{"compound": "silver lutetium sulfide (AgLuS2)", "space_group": "#109", "method": "r²SCAN", "volume [Å³ per atom]": 21.0}
{"compound": "YAlSb2O8", "space_group": "#13", "method": "HSE06", "volume [Å³ per atom]": 11.2}
{"compound": "LuPO4", "space_group": "I-42m", "measured": "LuPO4 (I41/amd): volume 11.45 Å³/atom (diffraction)", "method": "r²SCAN", "volume [Å³ per atom]": 11.3}
{"compound": "rock-salt HgO", "space_group": "Fm-3m", "measured": "HgO (Imm2): volume 16.13 Å³/atom (diffraction)", "method": "optB86b-vdW", "volume [Å³ per atom]": 14.5}
{"compound": "PbYCuSe2S", "space_group": "#63", "method": "r²SCAN", "volume [Å³ per atom]": 23.1}
{"compound": "Sc-Mg-Os compound Sc2MgOs", "space_group": "#123", "method": "r²SCAN", "volume [Å³ per atom]": 20.3}
{"compound": "PbTeO3", "space_group": "P41", "measured": "PbTeO3 (C2/c): volume 17.79 Å³/atom (diffraction)", "method": "r²SCAN", "volume [Å³ per atom]": 17.3}
{"compound": "scandium rhodium phosphide (ScRh6P4)", "space_group": "#187", "method": "r²SCAN", "volume [Å³ per atom]": 13.8}